Simulation summary

Calculations on BaFeLaNbO6 (I-4, No. 82) with MS2 yield a net magnetic moment of 0.01 μB/atom. Calculations on ordered SrHf0.5Ti0.5Se3 (P4mm, No. 99) (P = 0.5 GPa) with DFT-LDA yield a density of states within about 0.2 eV of the Fermi level of 0.193 states/eV per atom. Calculations on SeSiZn (P3m1, No. 156) with PET-MAD-S 1.6 (machine-learned potential) (remark: without LO-TO splitting) yield a highest zone-center phonon frequency of 312 cm-1. Calculations on SrPtAg4 (P-6m2) with HSE yield a calculated band gap of 0.00 eV. With MACE-MPA-0 (machine-learned potential), we obtain for As3Ga7P4 (R3m, No. 160) (remark: without LO-TO splitting) a highest zone-center phonon frequency of 357 cm-1. With GGA-PBEsol, we obtain for NiSi2Sr (Cmcm, No. 63) a formation energy of -0.57 eV/atom. Calculations on Cd5CrNi2O8 (P4/mmm, No. 123) with SevenNet-0 (machine-learned potential) yield a bulk modulus of 145 GPa. With TASK, we obtain for AgC2N3 (Cmcm) (+1% uniaxial strain along [001]) a mean electron effective mass of 0.47 m_e. With HSE, we obtain for BaGeK2SSe3 (P1, No. 1) (in the BaAg2GeSSe3 lattice) a mean electron effective mass of 0.43 m_e. With DD-r²SCANH, we obtain for C10H18 (P2_1/c, No. 14) (P = 1 GPa) a calculated band gap of 9.58 eV. Calculations on Cr2MnSe6Si (R3, No. 146) (under biaxial strain of -2% in the (0001) plane) with r²SCAN yield a largest spin moment on one atom of 4.372 μB, an energy relative to the unstrained cell of 7.574 meV/atom and a mean in-plane stress, positive in tension of -3.010 GPa. Calculations on GaNi7 (I4/mmm, No. 139) with r²SCAN (remark: doubtful) yield a formation energy of -0.12 eV/atom. Calculations on Pd2S3 (R-3m, No. 166) with optB88-vdW yield an elastic constant C33 of 92.71 GPa, an elastic constant C44 of 40.76 GPa and a Poisson's ratio (Hill average) of 0.313. With HSE, we obtain for Al2SSe2 (I4_1md, No. 109) ([110] axis strained uniaxially by -1.2%) a mean electron effective mass of 0.42 m_e. With HSE, we obtain for ordered ZnSn0.75Si0.25P2 (C2, No. 5) (under biaxial strain of +2.4% in the (001) plane) a volume of 22.6 Å³/atom. Calculations on ZrO2 (Pca21) with HSE yield a volume of 11.3 Å³/atom. In the lab, it shows a volume of 11.28 Å³/atom (diffraction).